{"formula": "cadmium mercury oxide Cd3Hg5O8", "sg": "P1", "case": "at 8 GPa", "xc": "rev-vdW-DF2", "volume [Å³ per atom]": 14}
{"formula": "cadmium mercury sulfide CdHgS2", "sg": "Pna21", "case": "-1.5% biaxial strain in the (001) plane", "xc": "r2SCAN", "volume [Å³ per atom]": 25}
{"formula": "SrMgO4", "sg": "C2", "xc": "HSE06", "volume [Å³ per atom]": 12}
{"formula": "bismuth nickel gallium oxide BiNi2GaO6", "sg": "R3", "xc": "LDA", "volume [Å³ per atom]": 10}
{"formula": "hafnium zirconium nitride HfZr5N6", "sg": "P-62m", "xc": "SevenNet-0 (machine-learned potential)", "volume [Å³ per atom]": 13}
{"formula": "strontium cadmium phosphide SrCd2P2", "sg": "P-3m1", "xc": "PBEsol+D3(BJ)", "volume [Å³ per atom]": 22}
{"formula": "BaLaFeSnO6", "sg": "Pc", "xc": "r2SCAN", "remark": "not the ground state", "volume [Å³ per atom]": 13}
{"formula": "molybdenum(III) oxide (Mo2O3)", "sg": "R-3c", "xc": "PBEsol", "volume [Å³ per atom]": 10}
{"formula": "Mn2W5 intermetallic", "sg": "C2/m", "xc": "r2SCAN", "volume [Å³ per atom]": 15}
{"formula": "carbon dioxide (CO2)", "sg": "P42/mnm", "xc": "LDA", "volume [Å³ per atom]": 11, "experimental value": "CO2 (Pa-3): volume 14.82 Å³/atom (150 K, diffraction)"}
{"formula": "C5H5Br3GaN", "sg": "P21/c", "xc": "BEEF-vdW", "volume [Å³ per atom]": 19, "experimental value": "volume 16.45 Å³/atom (123 K, diffraction)"}
{"formula": "CaAg2GeS4", "sg": "I-42m", "case": "-1% uniaxial strain along [001]", "xc": "HSE06", "volume [Å³ per atom]": 22}
{"formula": "Ge6Si5C3", "sg": "Cm", "xc": "r2SCAN", "volume [Å³ per atom]": 17}
{"formula": "lead cadmium sulfide PbCdS2", "sg": "P4/mmm", "xc": "LDA", "volume [Å³ per atom]": 22}
{"formula": "barium stannate (BaSnO3)", "sg": "P21/m", "xc": "r2SCAN", "volume [Å³ per atom]": 21, "experimental value": "BaSnO3 (Pm-3m): volume 13.87 Å³/atom (diffraction)"}
{"formula": "body-centered cubic niobium", "case": "-2% uniaxial strain along [001]", "xc": "r2SCAN", "volume [Å³ per atom]": 18, "experimental value": "unstrained Nb (Im-3m): volume 17.98 Å³/atom (diffraction)"}
{"formula": "yttrium tantalum oxide YTa3O9", "sg": "Pnma", "xc": "MACE-MPA-0+D3(BJ) (machine-learned potential)", "volume [Å³ per atom]": 12}
{"formula": "C12Cl8N4S2", "sg": "C2/m", "case": "at 3 GPa", "xc": "r2SCAN+D3(BJ)", "volume [Å³ per atom]": 15}
{"formula": "Be2SSe", "sg": "I-42d", "case": "-1% biaxial strain in the (100) plane", "xc": "HSE06", "volume [Å³ per atom]": 15}
{"formula": "Cu4CdHgSn2Te8", "sg": "Amm2", "case": "at 8 GPa", "xc": "PET-OMAD-S (machine-learned potential)", "volume [Å³ per atom]": 26}
{"formula": "InB3NP3", "sg": "Pm", "case": "at 6 GPa", "xc": "SOGGA", "volume [Å³ per atom]": 12}
{"formula": "SnAsO4F", "sg": "C2/m", "xc": "HSE06", "volume [Å³ per atom]": 14}
{"formula": "ruthenium zirconium nitride RuZr5N5", "sg": "C2/m", "case": "+3% uniaxial strain along [100]", "xc": "PBEsol", "volume [Å³ per atom]": 13}
{"formula": "lanthanum copper oxide La2Cu2O5", "sg": "Pbam", "xc": "HSE06", "volume [Å³ per atom]": 12, "experimental value": "volume 12.52 Å³/atom (296 K, diffraction)"}
{"formula": "Mo2GaC MAX phase", "sg": "P63/mmc", "case": "-0.75% uniaxial strain along [11-20]", "xc": "PET-MAD-S 1.6 (machine-learned potential)", "volume [Å³ per atom]": 13}
{"formula": "MoIr2Co intermetallic", "sg": "Ama2", "xc": "PBEsol", "volume [Å³ per atom]": 13}
{"formula": "manganese germanide Mn2Ge", "sg": "P63/mmc", "case": "-1% uniaxial strain along [0001]", "xc": "mBEEF", "remark": "doubtful", "volume [Å³ per atom]": 13}
{"formula": "ZrGa intermetallic", "sg": "Cmcm", "xc": "r2SCAN", "volume [Å³ per atom]": 19, "experimental value": "ZrGa (I41/amd): volume 19.20 Å³/atom (diffraction)"}